formula	symmetry	case	method	remark	result	observed
NaTl-type LiZn	-	-	PET-OMat-S (machine-learned potential)	-	lowest optical phonon frequency at Γ (imaginary shown as negative) 139.3 cm⁻¹	-
NaAuC2N2	R-3	at 2.5 GPa	optB88-vdW	-	me* 0.15 mₑ	-
ordered Ta0.5Nb0.5TiSi2	Pmmm	pressurized to 2.5 GPa	PET-OMAD-S (machine-learned potential)	-	V/N 14.7 Å3/atom	-
TiNb2TaSi4	Pmm2	-	GGA-PBEsol	doubtful: it includes the strain energy of another functional's geometry	E_form -0.43 eV/atom	-
B3Sb2As	Imm2	-	TASK	-	me* 0.28 mₑ	-
ordered PbHf0.5Ti0.5Se3	Pmm2	-	r²SCAN	doubtful: it includes the strain energy of another functional's geometry	E_form -0.94 eV/atom	-
WC-type WN	-	-	SCAN	-	electronic DOS in a window of about ±0.2 eV centered on the Fermi energy 0.479 states/eV per atom; average electron speed at the Fermi level 7.486 10⁵ m/s	-
ordered In0.5Ga0.25Al0.25N	Pm	-	GFN1-xTB (tight binding)	-	V/N 14.7 Å3/atom	-
ordered In0.5Ga0.5As0.5Sb0.5	R3m	lattice fixed to that of InGaPSb	r²SCAN	-	calculated band gap 0.00 eV	-
WS2	P63/mmc	(0001)-plane biaxial strain: +1.2%	optB86b-vdW	-	ΔE vs. the undeformed cell 4.462 meV atom⁻¹; mean in-plane stress σ∥ (positive = tensile) 3.387 GPa	-
Pd	Fm-3m	-	GGA-PBE	-	electronic DOS in a window of about ±0.2 eV centered on the Fermi energy 2.261 states/eV per atom; average electron speed at the Fermi level 2.810 10⁵ m/s	-
KCdCl3	Pm-3m	-	GGA-PBE	-	me* 0.25 mₑ	-
CuCd2Al	Pm	-	GGA-PBEsol	-	V/N 17.6 Å3/atom	-
NiCl2	P-3m1	at 3 GPa	DFT-LDA	-	V/N 16.7 Å3/atom	NiCl2 (R-3m) at ambient pressure: volume = 20.31 Å³/atom (diffraction)
Cs2ZrCl6	Fm-3m	-	HSE	-	calculated band gap 5.07 eV	Cs2ZrCl6 (Fm-3m): optical gap = 4.77 eV (nanostructure, UV-visible absorption onset)
GeZr2O6	C222	-	r²SCAN	-	calculated minimum direct energy gap 5.099 eV	-
Mg5ZnO6	C2/m	-	PBE0@PBE	-	calculated minimum direct energy gap 6.161 eV	-
Sr2ZrHfO6	Amm2	-	DFT-LDA	doubtful: it includes the strain energy of another functional's geometry	E_form -3.81 eV/atom	-
Y3Fe13Si2	P6/mmm	-	GGA-PBE	-	total magnetic moment per atom 1.37 μB/atom	-
AsVS2Se2	P3m1	-	PBE+D3(BJ)	-	total magnetic moment per atom 0.14 μB/atom	-
Mg2GeO4	P-3m1	-	GGA-PBE	-	lowest optical phonon frequency at Γ (imaginary shown as negative) 122.2 cm⁻¹; relative permittivity εr (electronic contribution, averaged over directions) 3.146; long-wavelength index of refraction (isotropic average) 1.774; ne − no 0.072	Mg2GeO4 (Fd-3m): refractive index = 1.769 (powder, at 589 nm, grain immersion in white light)
ordered GaSe0.5S0.5	P-3m1	-	PBE+D3(BJ)	-	lowest optical phonon frequency at Γ (imaginary shown as negative) 20.44 cm⁻¹	-
CsCl-type LiAu	Pm-3m	+2% biaxial strain in the (111) plane	r²SCAN	-	electronic DOS in a window of about ±0.2 eV centered on the Fermi energy 0.217 states/eV per atom; average electron speed at the Fermi level 11.65 10⁵ m/s; ΔE vs. the undeformed cell 3.672 meV atom⁻¹; mean in-plane stress σ∥ (positive = tensile) 2.486 GPa	-
wurtzite CuCl	P63mc	-	PBE+U	-	calculated minimum direct energy gap 2.103 eV	CuCl (F-43m): band gap = 3.4 eV (0 K)
AgSb2Au	Cmmm	-	DFT-LDA	-	V/N 21.5 Å3/atom	-
Ba2SnTiO6	P4/mmm	(110)-plane biaxial strain: -1%	GGA-PBE	-	lattice constant a 4.111 Å; unit cell dimension c 8.115 Å; crystallographic density Dx 6.506 g cm⁻³; mean nearest-neighbour (NN) spacing 2.182 Å; shortest O–neighbor distance in the first coordination shell 1.951 Å; maximum distance from O to its first-shell neighbors 2.106 Å	-
ordered Hg0.25Zn0.75S	P3m1	(0001)-plane biaxial strain: +0.75%	GGA-PBE	doubtful	static dielectric constant 12.1	-
BiSi2TaO8	I-4m2	-	GGA-PBEsol	doubtful: it includes the strain energy of another functional's geometry	E_form -2.39 eV/atom	-
Sn2Si3Ge4C	P3m1	pressurized to 4 GPa	r²SCAN	doubtful: the k-mesh, or the interpolation on it, may be too coarse	DOS(EF) 0.214 states/eV per atom	-
SnO2	P42/nmc	-	rigid-ion Morse (force field)	-	lowest optical phonon frequency at Γ (imaginary shown as negative) 76.70 cm⁻¹	-
ordered Mg0.25Cd0.5Zn0.25S	P3m1	-	r²SCAN	-	me* 0.20 mₑ	-
Li8BaSrB4O12	Cmmm	-	GGA-PBEsol	-	hole effective mass (harmonic mean over directions) 2.334 mₑ	-